Computed values

- NaTlZn2F6 (Pmm2), at p = 7.5 GPa: WC calculated lowest direct bandgap 4.195 eV
- InGaMgO4 (R3m): PBEsol calculated electronic band gap 2.09 eV
- Hf2C (R-3m): r2SCAN electronic density of states near the Fermi level (within about 0.2 eV) 0.569 states/eV per atom, average Fermi velocity 3.881 10⁵ m/s
- SnGeO4 (Pmn2_1), -1.6% biaxial strain parallel to (001): HSE06@PBE calculated lowest direct bandgap 2.578 eV
- YScN2 (P4/mmm), [110] axis strained uniaxially by +2%: SevenNet-0 (machine-learned potential) atomic volume 13.4 Å3/atom
- NaBiS2 (I41/amd): r2SCAN atomic volume 23.4 Å3/atom
- orthorhombic PtSi (Pnma), [001] axis strained uniaxially by +1.6%: PBE electronic density of states near the Fermi level (within about 0.2 eV) 0.241 states/eV per atom, strain-induced change in total energy 2.184 meV atom⁻¹, uniaxial stress (tension positive) 2.835 GPa
- Ga3AlAs4 (Cm), uniaxial ε_[001] = +4.5%, ε⊥ = 0: PBEsol calculated electronic band gap 0.29 eV [lab value: Ga0.75Al0.25As (alloy, F-43m): band gap 1.81 eV (film, 300 K, direct, reflectivity)]
- CoAl3 (P4/mmm), +1.6% biaxial strain parallel to (001): LDA atomic volume 13.7 Å3/atom
- Sc5Ga2N7 (C2/m): PBE ΔHf -1.33 eV atom⁻¹
- Sr2SnPbO6 (I4/m): PBEsol mass density 7.084 g cm⁻³, mean nearest-neighbour distance 2.175 angstrom, length of lattice vector a 5.753 angstrom, unit cell dimension c 8.458 angstrom, smallest separation between any lead atom and another atom 2.156 angstrom
- RbAgO (I4/mmm), -1.5% biaxial strain in the (001) plane, other dimensions held: r2SCAN electron effective mass m* 0.56 mₑ
- NaInFe4O8 (F-43m): PBEsol (remark: not the ground state) atomic volume 11.4 Å3/atom
- NaLaScNbO6 (C2/m): PBE calculated lowest direct bandgap 3.160 eV
- fcc Co: MACE-MPA-0 (machine-learned potential) atomic volume 10.9 Å3/atom [lab value: volume 11.13 Å³/atom (291 K, diffraction)]
- SnS, isolated sheet: PBE (remark: doubtful) ionisation energy 6.65 eV